1. Cd2HfO4 (space group C2/m, no. 12), (001) plane strained biaxially by +1.5%: DFT (PBEsol) cell volume per atom 13.7 A^3/atom
2. MnGaSi (space group I4/mmm, no. 139), (001) plane strained biaxially by -2%: SevenNet-0 (machine-learned potential) (remark: doubtful: it relaxed to a cell whose proportions differ from the given one's by over 8%; without LO-TO splitting) ω_max(Γ) 309 cm-1
3. Cs4ZnSb2 (space group R-3m): DFT (PBEsol) average electron effective mass 0.26 m0
4. CsH2I (space group Pmmn, no. 59): PBEsol+D3 cell volume per atom 29.4 A^3/atom
5. Ru2Ga3 (space group I4/mmm), on the lattice of Ru2Al3: PBEsol+SOC DOS within ~0.2 eV of E_F 0.463 states/eV per atom
6. LiO (space group Pnma, no. 62): r2SCAN meta-GGA cell volume per atom 8.0 A^3/atom; vs measured: LiO (P63/mmc): volume 8.47 Å³/atom (diffraction)
7. Al5N2P3 (space group R3m), -1.6% uniaxial strain along [11-20]: DFT (PBEsol) cell volume per atom 16.0 A^3/atom
8. CaMgGe (space group P4/nmm, no. 129): DFT (PBEsol) G_Hill 35.00 GPa, Hill Young's modulus E_H 84.58 GPa, single-crystal elastic constant C11 99.09 GPa, single-crystal elastic constant C12 16.40 GPa, single-crystal elastic constant C13 28.86 GPa, single-crystal elastic constant C33 88.60 GPa
9. SrCr2Sb2 (space group P-3m1, no. 164): MS-B86bl DOS within ~0.2 eV of E_F 0.307 states/eV per atom, spin polarization ratio near the Fermi energy 100 %, highest spin magnetic moment among all atomic sites 3.863 μ_B
10. WPtNi2 (space group I-4m2, no. 119): SG4 ab-plane ρ × λ 9.134 10⁻¹⁶ Ω m², c-axis resistivity–mean free path product 29.73 10⁻¹⁶ Ω m²
11. ScZn4Al (space group F-43m, no. 216): r2SCAN meta-GGA density 5.840 g/cm³, avg. NN distance r_NN 2.697 angstrom, a-axis length 7.239 angstrom, mean Zn-site bond distance (CN = 6) 2.559 angstrom
12. PdCuZnAl (space group P4mm, no. 99): HSE06 hybrid DFT (remark: doubtful: it includes the strain energy of another functional's geometry) formation energy -0.55 eV atom⁻¹
13. ZnGaAlS2O2 (space group C2, no. 5), (001) plane strained biaxially by -1%: MACE-MPA-0 (machine-learned potential) E(ε) − E(0) 1.700 meV/atom, average in-plane stress (tensile positive) -1.667 GPa
14. Nb (space group Fd-3m, no. 227): TPSS theoretical band gap 0.00 eV; vs measured: Nb (phase not stated): band gap 0 eV (a metal, no gap)
15. BN (space group Fmm2, no. 42), at p = 2 GPa: G0W0+BSE binding energy of the lowest zero-momentum exciton 0.689 eV, energy of the lowest optically active exciton 5.848 eV, real part of the complex refractive index at 589 nm with excitonic effects 2.132; vs measured: BN (cubic, F-43m) at ambient pressure: refractive index 2.11 (at 500 nm, 298 K); BN (hexagonal, P63/mmc) at ambient pressure: exciton binding energy 150 meV (approximate)
16. AuCuHgSnS4 (space group I-4, no. 82): HSE06 hybrid DFT cell volume per atom 22.8 A^3/atom